Calculated properties

HNMe2 adsorbed on GaN(0001), with NH2 on three in four of the top Ga atoms and NH3 on the rest, molecular adsorbate, areal density 0.95 nm⁻² by r2SCAN+rVV10 (remark: the slab has an unscreened polarization field) => q_ads (Bader, net) 0.03 e, vacuum energy level shift on adsorption -0.45 eV
amorphous indium-zinc oxide (1:1 In:Zn), In atom (bonded to 5 O; 2.58 Å from the defect) at interstitial H (charge +1; as a hydroxyl; nearest metals Zn at 2.2 Å, Zn at 2.4 Å, Zn at 2.5 Å, In at 2.6 Å and In at 2.7 Å) by LAK on r2SCAN geometries (remark: such values missed their lab check, which had only other elements; a learned potential made the glass; includes a lasting rearrangement of the glass; the sign means little, as η is near 1) => ¹¹⁵In NMR quadrupolar coupling parameter C_Q -202 MHz
m-Hf0.5Zr0.5O2 (-111) slab in vacuum (P21/c, 5 cation layers), alternating planes of hafnium and zirconium, uptake of 4 H2O per 44 Å² cell on each face by one-shot HSE06 on r2SCAN+rVV10 orbitals and geometries (remark: not checked against measurements) => E_rel w.r.t. monoclinic P21/c bulk and H2O(g) at 0 K -82.1 meV per cation
non-crystalline Ga2O3, Ga atom (neighbours O at 1.82, 1.85, 1.88 and 1.88 Å; nearest metal Ga at 2.87 Å; 4.81 Å from the defect) at interstitial H (charge 0; as a hydroxyl; nearest metals Ga at 2.1 Å, Ga at 2.4 Å, Ga at 2.6 Å, Ga at 2.9 Å and Ga at 3.4 Å) by LAK on r2SCAN geometries (remark: a learned potential made the glass; this form is never the stable one in HSE06) => s-channel spin population in the atom's projector augmented-wave sphere 0.002 electrons, p contribution to the atom's net spin in its projector augmented-wave (PAW) sphere 0.003 electrons, d-orbital spin population in the atom's PAW sphere 0.002 electrons
gas-phase reaction Ir(MeCp)(cod) → Ir(cyclo[CH2CH2CHCHCH2CHCHCH])(MeCp) + H, cod: 1,5-cyclooctadiene by RPBE//PBE0-D3(BJ) (remark: not checked against measurements) => enthalpy change for the reaction at 298 K 347.8 kJ/mol
Ta (Im-3m) by rev-vdW-DF2 => V/N 18.0 Å³ per atom [measured: volume = 18.06 Å³/atom (diffraction)]
Dy2O3 (Ia-3), Si on O's site by G₀W₀@r2SCAN + r2SCAN relaxation energies (remark: an unsure finite-size correction; a charge may not be stable; the host's gap may be too narrow; not converged with the cell's size; not checked against measurements; 4f levels left out) => (6+/5+) thermodynamic transition level above the valence band edge 2.26 eV
SiF2I2 on Ni-terminated delta-Ni2Si(100) (axes b < a < c) by rev-vdW-DF2 (remark: this method missed its lab check on binding energies) => Gibbs adsorption energy within the harmonic approximation at 200 °C and 10 Pa -0.10 eV, Gibbs adsorption energy within the harmonic approximation at 300 °C and 10 Pa 0.17 eV, Gibbs adsorption energy within the harmonic approximation at 400 °C and 10 Pa 0.43 eV